crystal & symmetry & case & measured & method & remark & result \\
\hline
Ta2VTiHfC5 & Pm, No. 6 & (001) in-plane biaxial strain of +2.4% & - & r²SCAN & - & longest distance from V to its first shell of neighbours 2.375 Å; strain normal to the (001) plane -1.445 % \\
C$_{4}$H$_{6}$N$_{2}$S$_{2}$Sn & Pmmn & under 3 GPa & - & HSE06+D3 & - & longest distance from S to its first shell of neighbours 1.590 Å; change in volume -15.43 % \\
ZrIrGa$_{5}$ & P4/mmm & ε$_{biax}$ = -2% in the (001) plane & - & MACE-MPA-0 (machine-learned potential) & - & volume 17.0 Å³ per atom \\
Pt$_{5}$Ag$_{3}$ & Amm2 & - & - & PBEsol & - & density of states within about 0.2 eV of the Fermi level 0.797 states/eV per atom \\
PdHg$_{6}$ & R$\bar{3}$m & - & - & r²SCAN & - & volume 28.9 Å³ per atom \\
Li$_{4}$CuCl$_{5}$ & R3m & - & - & MACE-MPA-0 (machine-learned potential) & - & formation energy -1.64 eV per atom \\
LiZrCoPb & P4$_{2}$/mmc & - & - & r²SCAN & - & density of states within about 0.4 eV of the Fermi level 0.329 states/eV per atom; spin polarisation near the Fermi level -23.35 %; largest spin moment on one atom 1.196 μB; energy relative to the F-43m order 152.4 meV/atom \\
MnCd$_{7}$SeTe$_{7}$ & Pmm2 & - & - & PBEsol & - & formation energy -0.34 eV per atom \\
3R-tungsten disulfide & R3m & strained +3% in shear between [1$\bar{1}$00] and [11$\bar{2}$0] & - & GFN1-xTB (tight binding) & doubtful & mean electron effective mass 0.88 electron masses \\
Pb$_{3}$SnS$_{4}$ & Pmn2$_{1}$ & - & - & PBEsol & - & formation energy -0.52 eV per atom \\
Cu$_{2}$Ge$_{3}$ & P6$_{3}$/mmc & - & - & PET-OMAD-S (machine-learned potential) & - & shear modulus (Hill average) 30.58 GPa; Young's modulus (Hill average) 83.23 GPa; elastic constant C11 140.2 GPa; elastic constant C12 89.86 GPa; elastic constant C13 62.89 GPa; elastic constant C33 186.0 GPa \\
HgGe3C2 & P3m1 & on the lattice of PbGe3C2 & - & HSE06 & - & calculated band gap 0.00 eV \\
SiO$_{2}$ (silica) & Imma & - & SiO2 (P3121): volume 12.56 Å³/atom (diffraction) & PET-MAD-S 1.6 (machine-learned potential) & - & volume 11.2 Å³ per atom \\
Cs3NbO4 & Imm2 & - & - & HSE06 & - & calculated band gap 4.78 eV \\
GaAsO$_{4}$ (gallium arsenate) & C222$_{1}$ & - & GaAsO4 (P3121): formation enthalpy -240.6 kcal/mol (298 K) & PBEsol & - & formation energy -1.54 eV per atom \\
AuNCO & R$\bar{3}$ & - & - & LDA & - & calculated band gap 1.88 eV \\
CdMgSTe & I$\bar{4}$m2 & - & - & r²SCAN & - & volume 23.4 Å³ per atom \\
K2PtI3Br & Amm2 & - & - & PBEsol & - & volume 38.8 Å³ per atom \\
Li$_{2}$HgGeS$_{2}$Se$_{2}$ & Fmm2 & - & - & revTPSS & - & calculated smallest direct gap 1.303 eV \\
Sr$_{2}$SnH$_{8}$ & C2/m & - & - & PET-OMAD-S (machine-learned potential) & - & volume 14.2 Å³ per atom \\
ordered MgS$_{0.25}$Se$_{0.75}$ & Amm2 & ε$_{biax}$ = +3.6% in the (001) plane & - & PBEsol & - & calculated band gap 2.32 eV \\
SnNb$_{2}$O$_{6}$ (tin niobate) & C2/c & ε$_{biax}$ = +1.5% in the (001) plane & - & HSE06 & - & calculated smallest direct gap 2.736 eV \\
CuAu-ordered In$_{0.5}$Ga$_{0.5}$P & - & ε$_{biax}$ = +1.2% in the (001) plane & In0.5Ga0.5P (alloy, F-43m): electron mass 0.092 m_e (film, optically detected cyclotron resonance) & PBEsol & - & mean electron effective mass 0.08 electron masses \\
MoRuIrO$_{6}$ & P3m1 & - & - & MS1 & - & net magnetic moment 0.21 μB per atom \\
Mn4Fe8NiPd & C2 & - & - & MACE-MPA-0 (machine-learned potential) & without LO-TO splitting & highest zone-center phonon frequency 246 cm⁻¹ \\
YScTl$_{2}$Se$_{4}$ & P1 & - & - & PBEsol & - & calculated band gap 0.53 eV \\
MnMoO4 & C2/c & - & - & rVV10 & not the ground state & bulk modulus 60 GPa \\
CaCuCl$_{4}$ & I4/mcm & - & - & AM05 & doubtful & volume 22.6 Å³ per atom \\
RbCrSe$_{2}$O$_{8}$ & P$\bar{3}$ & 120-degree spiral spin configuration & - & HSE06 & - & largest spin moment on one atom 2.836 μB; energy relative to the parallel start -0.898 meV per Cr atom \\
La$_{4}$PdAg$_{3}$ & Pmm2 & ε$_{biax}$ = -0.75% in the (001) plane & - & HSE06 & - & calculated band gap 0.00 eV \\
Mg$_{2}$SnSiN$_{4}$ & I$\bar{4}$2m & ε_[001] = +0.5%, uniaxial & - & PBEsol & - & calculated smallest direct gap 1.829 eV \\
BaTi$_{2}$O$_{5}$ (barium dititanate) & Pnma & ε$_{biax}$ = -0.75% in the (100) plane & - & evGW@r²SCAN & - & calculated smallest direct gap 5.783 eV \\